With r²SCAN, we obtain for PdNi<sub>3</sub>Ge<sub>2</sub>Si<sub>2</sub> (Pm) a formation energy per atom of -0.37 eV atom⁻¹. Calculations on Be<sub>2</sub>Cd<sub>2</sub>HgTe<sub>5</sub> (R3m) with LDA yield a harmonic average of the effective mass of holes over crystal directions of 0.155 m_0. With GGA-PBE, we obtain for the (100) surface of Cu3Sn (Pmmn) (4.3 Å film) a specific surface energy of 0.86 J/m². Calculations on a neutral Te vacancy (next to 4 Zn) in CdHg2Zn2Te5 (Imm2) (30-atom cell, from the pure elements) with GGA-PBEsol yield a defect formation energy of 3.07 eV. Calculations on substitutional aluminum on the mercury site (AlHg) (8-fold site) in Li<sub>4</sub>MgHg<sub>2</sub>Ge (R3m) (site fraction 1/8) with GGA-PBEsol yield an average DOS within approximately ±0.4 eV of the Fermi level of 0.239 states/eV per atom. With MACE-MPA-0 (machine-learned potential), we obtain for VTiCN (R3m) a formation energy per atom of -1.07 eV atom⁻¹. With LDA, we obtain for Zn<sub>2</sub>SiGeP<sub>4</sub> (I-4) a calculated density of 3.938 g/cm³, an average nearest-neighbor distance of 2.273 angstrom, a length of lattice vector a of 5.341 angstrom, a unit-cell parameter c of 10.51 angstrom, a mean Ge–neighbor distance (4 nearest neighbors) of 2.319 angstrom and a mean Si–neighbor distance (4 nearest neighbors) of 2.246 angstrom. Calculations on a neutral barium vacancy (VBa) in BaZrO<sub>3</sub> (P4/mmm) ((001) biaxial strain ε = +1.5%, 30-atom cell, relative to the pure elements) with WC (remark: doubtful: it includes the strain energy of another functional's geometry) yield a defect formation energy of 9.28 eV. With PBE+D3(BJ), we obtain for S substituting for N in Al2NP (P3m1) (1 in 9) (remark: doubtful: it includes the strain energy of another functional's geometry) a substitution energy of 0.18 eV. Calculations on the (11-20) surface of InGaMgO4 (R3m) (6.7 Å film) with r²SCAN (remark: doubtful: it includes the strain energy of another functional's geometry) yield a specific surface energy of 1.32 J/m². Calculations on L12 HfAl<sub>3</sub> (111) (Pm-3m) (film thickness 11.7 Å) with r²SCAN yield an average DOS within approximately ±0.2 eV of the Fermi level of 0.282 states/eV per atom. With PW91, we obtain for substitutional platinum on the gold site (PtAu) in AuCu<sub>3</sub> (P-6m2) (25% Pt doping) (remark: doubtful) an average DOS within approximately ±0.4 eV of the Fermi level of 0.330 states/eV per atom. Calculations on In<sub>2</sub>GaP<sub>2</sub>As (010) (Imm2) (film thickness 18.4 Å) with r²SCAN yield a specific surface energy of 0.75 J/m². Calculations on AlInB<sub>3</sub>N<sub>5</sub> (Cm) with GGA-PBEsol yield an average high-frequency dielectric constant of 5.662 and a polarization-averaged long-wavelength refractive index of 2.379. Calculations on m-HfO<sub>2</sub> (001) (film thickness 5.3 Å) with GGA-PBE (remark: doubtful: a label or description may not fit the structure that was computed) yield an electron affinity (EA) of 2.77 eV. In experiments on HfO2 (phase not stated), the electron affinity is 2.7 eV. With PBE+D3(BJ), we obtain for MoTaS<sub>2</sub>Se<sub>2</sub> (P-6m2) (remark: doubtful) an average DOS within approximately ±0.4 eV of the Fermi level of 0.397 states/eV per atom. With GGA-PBEsol, we obtain for substitutional indium on the lithium site (InLi) in LiFeAs (P4/nmm) (site fraction 1/8) a length of lattice vector a of 3.802 angstrom, a unit-cell parameter c of 5.979 angstrom, a doped-site bond distance d<sub>avg</sub>, averaged over the 9 nearest neighbours of 2.774 angstrom and a volumetric strain based on volume per atom of 2.408 %. With HSE, we obtain for a neutral silicon vacancy (VSi) in SnSi<sub>4</sub>C<sub>5</sub> (I-4) (30-atom supercell) a calculated occupied-unoccupied gap of 1.143 eV, a total spin magnetic moment of the cell of 2 μB and a largest on-site spin moment of 0.399 μB. With revPBE, we obtain for a neutral indium vacancy (VIn) in ScInN<sub>2</sub> (R-3m) (28-atom supercell) (remark: doubtful: the moment doesn't fit the electron count, so bands are partly filled on this k-mesh) a calculated largest gap near E<sub>F</sub> of 2.039 eV and a calculated occupied-unoccupied gap of 0.000 eV. With PBE0, we obtain for WMoTe<sub>4</sub> (P-6m2) a calculated largest gap near E<sub>F</sub> of 1.891 eV and a calculated occupied-unoccupied gap of 1.891 eV. With PET-MAD-S 1.6+D3(BJ) (machine-learned potential), we obtain for Ga<sub>4</sub>AlP<sub>3</sub>As<sub>2</sub> (Imm2) a Hill shear modulus of 45.72 GPa and a Young's modulus (Voigt–Reuss–Hill average) of 113.9 GPa. With GGA-PBEsol, we obtain for ZrWC<sub>2</sub> (11-20) (P-6m2) (film thickness 6.1 Å) a work function Φ of 3.50 eV. With WC, we obtain for L12 MgAg<sub>3</sub> (111) (film thickness 7.1 Å) an average DOS within approximately ±0.2 eV of the Fermi level of 0.433 states/eV per atom. Calculations on Sc<sub>3</sub>InN<sub>4</sub> (Pmmm) with HSE yield a calculated energy gap of 1.61 eV. Calculations on an ultrathin sheet of PbF<sub>4</sub> (I4/mmm) (1L) with HSE06@PBE yield an electron affinity (EA) of 7.42 eV. With GGA-PBEsol, we obtain for CuPt-type PtAg (11-20) (film thickness 8.3 Å) a calculated energy gap of 0.00 eV. Calculations on CdSiO<sub>3</sub> (R32) with GGA-PBE yield a volume per atom of 10.6 A^3/atom. As measured, CdSiO3 (P21/c) has a volume of 12.62 Å³/atom (293 K, diffraction). With LDA, we obtain for a neutral indium vacancy (VIn) in InAlN<sub>2</sub> (P3m1) (36-atom supercell) a total spin magnetic moment of the cell of 3 μB and a largest on-site spin moment of 0.754 μB. With r²SCAN, we obtain for HfTaNbC<sub>3</sub> (P3m1) a length of lattice vector a of 3.201 angstrom and a unit-cell parameter c of 7.823 angstrom. With GGA-PBE, we obtain for In<sub>5</sub>P<sub>3</sub>As<sub>2</sub> (11-20) (R3m) (film thickness 6.4 Å) an ionization potential (IP) of 5.09 eV. With rSCAN, we obtain for a neutral Al-on-P antisite (next to 1 Al and 3 Ga) in GaAlP2 (R3m) (28-atom cell, from the pure elements) (remark: doubtful: it includes the strain energy of another functional's geometry) a defect formation energy of 3.72 eV. With rev-vdW-DF2, we obtain for Ta (Im-3m) a volume per atom of 18.0 A^3/atom. Experimentally, it has a volume of 18.06 Å³/atom (diffraction).